Simulation summary

[LDA] Fe4NaKAs4 (Cmmm, no. 65), ISPIN = 1 (remark: doubtful: it includes the strain energy of another functional's geometry): energy relative to the ferromagnetically initialized state = -0.55 meV per Fe atom
[LDA] CsIn4Se3 (P4/mmm): volume = 31.7 A^3/atom
[PBEsol] Sn3SSeTe (I4mm, no. 107), biaxial ε∥ = +1%, (100) plane: volume = 27.7 A^3/atom
[PBE] SrPbO3 (P3m1): formation energy per atom = -1.53 eV/atom [experiment: SrPbO3 (Pnma): formation enthalpy -949.4 kJ/mol, or -1.968 eV/atom (powder, 298.15 K, isoperibol solution calorimetry in 6M HCl)]